Computed values

crystal	space group	method	average volume per atom [Å^3/atom]	experiment
KSr₃Pb₃Cl₁₃ (potassium strontium lead chloride)	R3	r²SCAN	30.5	-
Ta4NbRe5	R-3m	r²SCAN	16.2	-
BaDyCuTe₃ (barium dysprosium copper telluride)	Cmcm	r2SCAN+rVV10	30.7	-
Fe₆AlSi (iron aluminum silicide)	Fm3̄m	r²SCAN	11.8	-
TiW₄N₆ (titanium tungsten nitride)	C222₁	r²SCAN	10.5	-
iron monogermanide (FeGe)	P4/mmm	r²SCAN	12.7	FeGe (P213): volume 12.89 Å³/atom (diffraction)
YBi₂Mn₃O₁₁ (yttrium bismuth manganese oxide)	Pn3̄	HSE	10.8	-
KNa₂Ba₄AgTe₄F₄	P4̄2m	r2SCAN+rVV10	27.3	-
Co₈UO₄(SO₄)₇	Cmm2	r2SCAN+U	11.4	-
fluorite-type MgF2	Fm-3m	r2SCAN+rVV10	9.8	MgF2 (P42/mnm): volume 10.88 Å³/atom (diffraction)
germanium disulphide (GeS₂)	P6₃mc	vdW-DF-cx	19.5	GeS2 (I-42d): volume 22.88 Å³/atom (diffraction)
Ti4Ag2Au3C3	P63/mmc	r²SCAN	14.0	-
ditantalum pentoxide (Ta₂O₅)	P4/nmm	HSE	14.2	Ta2O5 (Pmmm): volume 12.73 Å³/atom (diffraction)
ScHfN (scandium hafnium nitride)	P3m1	r²SCAN	15.7	-
UPt₂Si₂ (uranium platinum silicide)	P4/nmm	r²SCAN	17.5	volume 17.07 Å³/atom (diffraction)
Ag₁₅GaSn₇TcSe₈S₁₆	P1	r2SCAN+rVV10	24.6	-
LaBe12Si	Fm-3c	r²SCAN	10.5	-
Fe-Ir compound Fe₃Ir₅	Cmmm	r²SCAN	13.6	-
CaRuSi (calcium ruthenium silicide)	P4/nmm	r²SCAN	20.0	-
Nd₁₀SiO₄(AsO₄)₉	I4̄	r²SCAN	12.7	-
AlB2-type manganese diboride	-	r2SCAN+rVV10	7.8	volume 7.92 Å³/atom (diffraction)
Ba2ThN2	R-3m	r2SCAN+U	26.3	-
Nb₈W₇Si₃B₆	I4/mcm	r²SCAN	13.4	-
LaRu2SnN	Cmcm	r²SCAN	18.2	-
Ge₃Te₅	P3̄m1	r²SCAN	29.5	-
Sc₄Zr₇Pb₂B₂₀ (scandium zirconium lead boride)	P6̄m2	GGA-PBEsol	11.4	-
Cu₄TiTe₄ (copper titanium telluride)	P4̄3m	r2SCAN+rVV10	23.4	-
tantalum heminitride (Ta₂N)	P3̄1m	r²SCAN	13.3	-
KNaTiGeO₅	P1	r²SCAN	17.9	-
Ti-Ta-Pd compound Ti₆TaPd₉	Pmma	r²SCAN	15.5	-
Ru-Ta-In compound Ru₂TaIn	Fm3̄m	r²SCAN	15.8	-
MnBe₂P₂ (manganese beryllium phosphide)	P3̄m1	r²SCAN	13.9	-